Crystal & Symmetry & System & Method & Remark & Result & experiment \\
\hline
perovskite TmCrO$_3$ & - & - & hybrid DFT (HSE06) & 4f levels left out & theoretical band gap E$_g$ 4.5 eV & band gap 3.29 eV (powder, UV-Vis diffuse reflectance) \\
Fe$_8$Al$_2$Si & C2/m, No. 12 & - & DFT (r2SCAN) & - & maximum magnetic moment on an individual atom 2.68 μ_B; volume magnetization μ$_{0M}$ 1.74 T; magnitude of the spin polarization at the Fermi level 37 %; energy gain of the FM state over the most stable alternative spin configuration 42 meV per magnetic atom & - \\
LiFeP & P4/nmm, No. 129 & - & r²SCAN+rVV10 & - & shear modulus 45 GPa; elastic modulus (E) 105 GPa & - \\
SrMnSb2 & P4/nmm & - & DFT (r2SCAN) & - & average volume per atom 28 A^3/atom & - \\
ordered Ba$_{0.25}$Ca$_{0.75}$TiO$_3$ & P4/mmm, No. 123 & - & r²SCANh & - & electronic part of the relative permittivity (ε$_{el}$) 5.26; lowest Γ-point optical vibrational wavenumber -136 1/cm; highest zone-centre phonon wavenumber with the longitudinal-optical (LO) correction 874 1/cm & - \\
1T-TiTe$_2$ & - & - & rev-vdW-DF2 & - & average volume per atom 27 A^3/atom & volume 26.76 Å³/atom (diffraction) \\
(201) Sc$_4$Bi$_3$Se surface & Cmmm, No. 65 & - & DFT (r2SCAN) & - & electron work function 3.8 eV & - \\
LaIrGeO & P4/nmm, No. 129 & gap: HSE06 & an index that was given by hand & with an index that was given by hand & mask-induced best-focus difference between two pitches 13.6 nm; thickness needed to block 193 nm light to OD 3 62 nm; dense-line contrast of the mask 99.1 %; film refractive index at 193 nm 3.40; extinction coefficient κ of the film at a wavelength of 193 nm 1.59 & - \\
Al2SbP & I-42d & start: r²SCAN & GW (G0W0 from r²SCAN) & - & theoretical band gap E$_g$ 2.1 eV & - \\
Sc4TaN5 & C2/m & - & isotropic Eliashberg theory in r²SCAN & - & superconducting critical temperature T$_c$ (isotropic Migdal–Eliashberg, r2SCAN) 1.9 K & - \\
ordered CuIn$_{0.5}$Ga$_{0.5}$O$_2$ & P$\bar{3}$m1, No. 164 & - & hybrid DFT (HSE06) & - & theoretical band gap E$_g$ 1.9 eV & - \\
YCoGe & Pnma, No. 62 & - & DFT (r2SCAN) & - & shear modulus 66 GPa; elastic modulus (E) 161 GPa & - \\
Hf3SnO8 & P2 & temperature: 300, mass of: Hf, mass: 91.2 & Boltzmann equation in r²SCAN, with Hf's mass set to 91.2 & - & share of κ$_{lat}$ due to interband phonon tunnelling at room temperature (r2SCAN, Boltzmann equation, mass substitution on one element) 3.04 %; four-phonon contribution to the total scattering rate of heat-carrying phonons at room temperature with one element's mass modified (BTE, r2SCAN) 2.7 %; mean free path Λ$_{50}$ at which the normalized cumulative κ$_{lat}$ reaches 0.5 (r²SCAN BTE, one element's mass modified, T = 300 K) 49.6 nm; κ$_L$ along a at room temperature (BTE, r2SCAN, one element's mass modified) 13.98 W/(m K); b-direction κ$_{ph}$ at room temperature from the Peierls–Boltzmann equation at the r²SCAN level, with one element assigned a different atomic mass 9.90 W/(m K); lattice thermal conductivity along the c axis at room temperature (BTE, r2SCAN, one element's mass modified) 13.83 W/(m K) & - \\
PdAg & Pm-3m & (110) surface & DFT (r2SCAN) & - & surface energy σ 1.3 J m-2 & - \\
AgAlSiO$_4$ & R3c, No. 161 & - & DFT (r2SCAN) & - & static dielectric constant κ 4 & - \\
Cr8O21 & P-1 & (001) surface & r²SCAN+U & - & surface energy σ 0.3 J m-2 & - \\
AgZn$_2$GaS$_4$ & Pmn2$_1$, No. 31 & - & DFT (r2SCAN) & - & formation energy -0.8 eV/atom & - \\
Mg2CdSeS2 & Cmc21 & - & hybrid DFT (HSE06) & - & theoretical direct gap E$_g$^dir 3.44 eV & - \\
(111) ScCu$_6$Si$_2$ surface & P4/mmm, No. 123 & - & DFT (r2SCAN) & - & electron work function 4.4 eV & - \\
In2SeS2 & I41md & - & DFT (r2SCAN) & - & electronic part of the relative permittivity at the r²SCAN level 4.79 & - \\
ordered BeSnSb$_{0.5}$P$_{1.5}$ & C2, No. 5 & - & hybrid DFT (HSE06) & - & theoretical direct gap E$_g$^dir 1.11 eV & - \\
chalcopyrite MgSiAs$_2$ & I$\bar{4}$2d, No. 122 & - & ensemble Monte Carlo (on r²SCAN's valleys corrected by HSE06) & - & electron v$_d$ at 100 kV/cm, 600 K 0.63 10⁷ cm/s & - \\
(105) Sc$_3$SbTe$_2$ surface & Immm, No. 71 & - & DFT (r2SCAN) & - & surface energy σ 0.5 J m-2 & - \\
LaCoNiAs2 & I-4m2 & no spin & DFT (r2SCAN) & - & average volume per atom 17 A^3/atom & - \\